Computed values

Sr2GaPO6 (Fm-3m, No. 225) was studied in PET-OMAD-S (machine-learned potential), where its volume equals 10 Å³ per atom.

Within LDA, Hf3TiC2N2 (Cmmm, No. 65) is found to have a volume of 11 Å³ per atom.

YLuSi2O7 (C2) was studied in r2SCAN, where its volume equals 13 Å³ per atom.

In experiments on VPt (P4/mmm), the volume is 14.08 Å³/atom (diffraction). B19 VPt was studied in PBEsol, where its volume equals 14 Å³ per atom.

Mg4Rh2SnGe (P-6m2) was studied in r2SCAN, where its volume equals 18 Å³ per atom.

Na2YScSe2S2 (P2/m, No. 10) was studied in optPBE-vdW, where its volume equals 23 Å³ per atom.

scandium gallium nitride (Sc4Ga3N7) (R3m, No. 160) was studied in PBEsol, where its volume equals 10 Å³ per atom.

Within AM05, niobium hafnium tantalum carbide (NbHfTaC3) (Imm2, No. 44) is found to have a volume of 11 Å³ per atom.